According to SevenNet-l3i5 (machine-learned potential), KHgNO$_{3}$Cl$_{2}$ (#194) has a formation energy of -0.86 eV per atom.
When SiC (cubic, F-43m) is measured, the smallest direct gap is 6.0 eV (300 K). At the evGW@r²SCAN level, SiC (P-3m1) (remark: doubtful) shows a computed smallest direct gap of 3.848 eV.
At the PET-OMat-S (machine-learned potential) level, CuAg$_{3}$Si$_{2}$Se$_{6}$ (#1) shows a volume of 24.4 Å³ per atom.
In the lab, C4H14Cl2CoN2O6 (P21/c) shows a volume of 10.00 Å³/atom (120 K, diffraction). At the HSE level, C$_{4}$H$_{14}$Cl$_{2}$CoN$_{2}$O$_{6}$ (#14) shows a volume of 11.0 Å³ per atom.
At the RPA@r²SCAN level, PTe (Cmcm) shows a formation energy of 0.45 eV per atom.
Measurements on Ni3Ge (Pm-3m) find a C44 of 103 GPa (L12). According to GGA-PBEsol, L12 Ni$_{3}$Ge has an elastic constant C44 of 121.2 GPa, a Poisson's ratio (Hill average) of 0.303, a longitudinal speed of sound in a polycrystal of 6.084 km/s, a transverse speed of sound in a polycrystal of 3.234 km/s and an elastic Debye temperature of 484.4 K.
According to GGA-PBEsol, Al3O (P6322) has a density of states within about 0.2 eV of the Fermi level of 0.295 states/eV per atom.
At the GGA-PBEsol level, NiAu$_{4}$ (#139) shows an elastic Debye temperature of 182.8 K.
According to rev-vdW-DF2, InSc$_{3}$N$_{3}$Sb (#156) has a density of states within about 0.2 eV of the Fermi level of 0.279 states/eV per atom.
According to AM05, Pt$_{3}$AlNi$_{4}$ (#25) has a magnetic moment of 0.32 μB per atom.
At the r²SCAN level, VSi2C3 (P3m1) (at 6 GPa) shows a density of states within about 0.4 eV of the Fermi level of 0.224 states/eV per atom.
At the HLE17 level, K$_{3}$Mg$_{2}$F$_{7}$ (#139) (-3% equibiaxial strain in (001)) (remark: doubtful) shows a hole mass (harmonic mean over directions) of 4.411 m_e.